crystal & space group & case & functional & remark & result & experimental value \\
\hline
Rh2Re2Ba2As3P & C2 & 4.5 GPa & MACE-MPA-0 (machine-learned potential) & - & volume per atom 20.9 Å³/atom & - \\
AuP3O8 & C2/m & - & SCAN+rVV10 & - & theoretical smallest valence-to-conduction band gap at the same k-point 3.634 eV & - \\
Zn5Hg & P-62m & - & r2SCAN & - & D(E) averaged from about 0.2 eV below to about 0.2 eV above E_F 0.282 states/eV per atom & - \\
LaSO & Cmce & - & r2SCAN & - & theoretical E_g 1.87 eV & optical gap 2.56 eV (the onset of absorption within the sulphur pairs, at an unstated temperature, by diffuse reflectance, on a powder) \\
MnNbTa & Imma & ↑↓↑↓ spin stacking of (110) planes & PBEsol & - & total magnetic moment per atom 0.00 μ_B/atom & - \\
CoCu2Al3 & P4/mmm & - & optB88-vdW & - & total magnetic moment per atom 0.08 μ_B/atom & - \\
UCsO3Br & P21/m & under uniaxial strain of +3% in the [010] direction & r2SCAN & without LO-TO splitting & top zone-centre optical mode 845 1/cm & - \\
WVTa4 & Pmmm & - & GAM & - & D(E) averaged from about 0.4 eV below to about 0.4 eV above E_F 1.238 states/eV per atom & - \\
GaAlN2 & Cm & -2.4% biaxial strain in the (001) plane & r2SCAN & - & average electron effective mass 0.27 m_0 & - \\
Co2Fe3 & P-3m1 & biaxially strained by -3% in the (0001) plane & BEEF-vdW & - & theoretical E_g 0.00 eV & - \\
NiCo5Ir & Cmmm & - & HSE06 & - & theoretical E_g 0.00 eV & - \\
Pd4MgO8 & R-3m & [11-20], [1-100] shear strain component = +2.4% & PBEsol+DMFT & - & max. long-lived d moment (PM state) 1.635 μ_B; largest instantaneous d-electron local moment 1.737 μ_B & - \\